ordered Cd0.5Hg0.25Zn0.25S (space group P3m1, trigonal), under biaxial strain of -0.8% in the (0001) plane | DFT (PBE) | hole effective mass (harmonic mean over directions): 0.279 m_0 | total energy per atom referenced to zero strain: 1.040 meV/atom | average in-plane stress (σxx + σyy)/2 (tensile > 0): -0.746 GPa
ordered Sn0.1Si0.4Ge0.5 (space group I-4, tetragonal), uniaxially strained by +1% along [001] | DFT (PBEsol) | hole effective mass (harmonic mean over directions): 0.118 m_0 | total energy per atom referenced to zero strain: 0.665 meV/atom | uniaxial stress σ (positive in tension): 0.983 GPa
Ga3Al2N5 (space group I-4m2), +0.5% uniaxial strain along [001] | DFT (PBE) | hole effective mass (harmonic mean over directions): 0.502 m_0 | total energy per atom referenced to zero strain: 0.136 meV/atom | uniaxial stress σ (positive in tension): 0.834 GPa
ordered Pb2SnS2Te0.5Se0.5 (space group Amm2, orthorhombic) | DFT (PBE) | hole effective mass (harmonic mean over directions): 0.609 m_0
ordered Si0.5Ge0.5 (space group P3m1, trigonal) | rVV10 | hole effective mass (harmonic mean over directions): 0.086 m_0
Ruddlesden-Popper TiSr2O4 | DFT (PBEsol) | hole effective mass (harmonic mean over directions): 1.471 m_0
AlSe, 2D slab, uniaxial Δa/a0 = +1.5% at fixed transverse dimensions, with a the shortest lattice vector | GLLB-SC | hole effective mass (harmonic mean over directions): 0.785 m_0
TiSn2S3Se3 (space group P3m1), +2.4% biaxial strain in the (0001) plane, other dimensions held | r²SCAN+rVV10 | hole effective mass (harmonic mean over directions): 0.811 m_0
TiSi3O8 (space group C222) | PW91 (remark: doubtful) | hole effective mass (harmonic mean over directions): 2.375 m_0
ordered CuGa0.5Al0.5Te2 (space group I-4, tetragonal) | DFT-LDA | hole effective mass (harmonic mean over directions): 0.177 m_0
ordered W0.75Mo0.25SeTe (space group Pmm2, orthorhombic), uniaxially strained by -1% along [001] | PBE+D3(BJ) (remark: doubtful) | hole effective mass (harmonic mean over directions): 1.256 m_0
Sc3LuLa4O12 (space group P-1, triclinic), sheared by +1.5% between the [010] and [100] axes | DFT (PBE) | hole effective mass (harmonic mean over directions): 1.082 m_0
Sb2Se5 (space group P21/c) | DFT (PBEsol) | hole effective mass (harmonic mean over directions): 0.910 m_0
MoBaS4 (space group I41/a, tetragonal), uniaxially strained by -3% along [001] | DFT (PBEsol) | hole effective mass (harmonic mean over directions): 1.105 m_0 | total energy per atom referenced to zero strain: 2.657 meV/atom | uniaxial stress σ (positive in tension): -0.971 GPa
Zn7S2Se5 (space group R3m, rhombohedral) | DFT-LDA | hole effective mass (harmonic mean over directions): 0.273 m_0
LuLaO3 (space group P21/m, monoclinic), under biaxial strain of +2% in the (001) plane | DFT (PBEsol) | hole effective mass (harmonic mean over directions): 2.352 m_0 | total energy per atom referenced to zero strain: 3.413 meV/atom | average in-plane stress (σxx + σyy)/2 (tensile > 0): 1.944 GPa
ordered W0.75Mo0.25Te2 (space group P-6m2, hexagonal), under biaxial strain of +3% in the (0001) plane | rev-vdW-DF2 (remark: doubtful) | hole effective mass (harmonic mean over directions): 1.122 m_0
ordered ZnTe0.75S0.25 (space group Cm, monoclinic) | r²SCAN+rVV10 | hole effective mass (harmonic mean over directions): 0.287 m_0
ordered Al0.75In0.25N (space group Cm, monoclinic) | DFT (PBEsol) (remark: doubtful) | hole effective mass (harmonic mean over directions): 0.811 m_0
SnTiCd2O6 (space group R3, rhombohedral) | LAK (remark: doubtful) | hole effective mass (harmonic mean over directions): 1.390 m_0
ordered Cd0.2Hg0.2Zn0.6S (space group R3m, rhombohedral), under biaxial strain of -1.5% in the (11-20) plane | DFT (PBEsol) | hole effective mass (harmonic mean over directions): 0.395 m_0 | total energy per atom referenced to zero strain: 3.574 meV/atom | average in-plane stress (σxx + σyy)/2 (tensile > 0): -1.643 GPa
rhombohedral FeBiO3 (space group R3c, rhombohedral), under biaxial strain of +3.6% in the (0001) plane | DFT (PBEsol) | hole effective mass (harmonic mean over directions): 4.558 m_0 | largest local spin magnetic moment μ_spin: 3.501 Bohr magnetons | total energy per atom referenced to zero strain: 28.79 meV/atom | average in-plane stress (σxx + σyy)/2 (tensile > 0): 10.17 GPa [lab value: FeBiO3 (R3c): ordered moment = 3.9 μB (for Fe, give or take 0.2, including the spin that spreads onto neighbouring oxygen, at 5 K, by inelastic neutron scattering, on a single crystal)]
Ge2ZrSnO6 (space group R3m, rhombohedral), under biaxial strain of +1% in the (10-10) plane | DFT (PBEsol) (remark: doubtful) | hole effective mass (harmonic mean over directions): 2.011 m_0
ordered W0.5Mo0.5S1.75Se0.25 (space group Cm, monoclinic), under biaxial strain of +2.4% in the (100) plane | rev-vdW-DF2 | hole effective mass (harmonic mean over directions): 0.598 m_0